Computed values

formula & symmetry & system & theory & computed Eg [eV] & experimental value \\
\hline
Cd2SnO4 & Pbam & (010) surface, 14.9 Å film & HSE06@PBE & 1.89 & - \\
(100) t-HfO₂ surface & - & slab thickness = 5.3 Å & GGA-PBEsol & 2.56 & bulk HfO2 (phase not stated): band gap 5.68 eV (approximate value) \\
BN & P6̄m2, #187 & - & rVV10 & 4.29 & optical gap 6.04 eV (deep-UV cryogenic micro-photoluminescence of the exciton) \\
Ga2Al4P3Sb3 & Pm & - & HSE & 1.13 & - \\